Calculated properties

Experimentally, IrAl (Pm-3m) at ambient pressure has a melting point of 2393 K (phase-diagram study by thermal analysis). We ran r²SCAN on B2 IrAl (P = 2 GPa) and found that its mean Fermi velocity is 4.240 10⁵ m/s and its melting point is 2749 K.
When bismuth antimonide (P4/mmm, #123) (Pm starting geometry) is calculated with r²SCAN+SOC (remark: doubtful), the mean Fermi velocity is 12.33 10⁵ m/s.
When AuIn3 (C2/m, #12) (-1.5% (001) biaxial strain) is calculated with PBEsol (remark: doubtful), the mean Fermi velocity is 9.698 10⁵ m/s and the energy relative to the unstrained cell is 1.860 meV/atom.
When MnTe (P63/mmc) is measured, the ordered moment is 5 μB (NiAs type, for Mn). When MnTe (P63/mmc) is calculated with PBEsol, the mean Fermi velocity is 3.146 10⁵ m/s and the largest spin moment on one atom is 3.744 μB.
We ran PBEsol on PdCd3 (Pm-3m) and found that its mean Fermi velocity is 11.76 10⁵ m/s, its shear modulus (Hill average) is 30.29 GPa, its Young's modulus (Hill average) is 83.02 GPa, its elastic constant C11 is 126.4 GPa, its elastic constant C12 is 96.84 GPa and its elastic constant C44 is 48.81 GPa.
We ran revPBE+D3 on elemental antimony (Pm-3m, #221) and found that its mean Fermi velocity is 15.60 10⁵ m/s.
We ran r²SCAN on Bi (Fm-3m) and found that its mean Fermi velocity is 12.80 10⁵ m/s.
When NiBNP (P-6m2, #187) (-1.2% (0001) biaxial strain) is calculated with LDA (remark: doubtful), the mean Fermi velocity is 2.920 10⁵ m/s.
When BaGd (Pm-3m, #221) (under biaxial strain of +2% in the (001) plane, other dimensions fixed) is calculated with r²SCAN, the mean Fermi velocity is 3.894 10⁵ m/s and the largest spin moment on one atom is 7.033 μB.
We ran LDA on HgIn (P-6m2) (remark: doubtful) and found that its mean Fermi velocity is 12.82 10⁵ m/s.
When CaPt2Cd (Fm-3m, #225) is calculated with AM05, the mean Fermi velocity is 6.625 10⁵ m/s.
We ran PBEsol on Fe2Co (Fmmm, #69) and found that its mean Fermi velocity is 3.879 10⁵ m/s, its spin polarisation near the Fermi level is -36.13 % and its largest spin moment on one atom is 2.517 μB.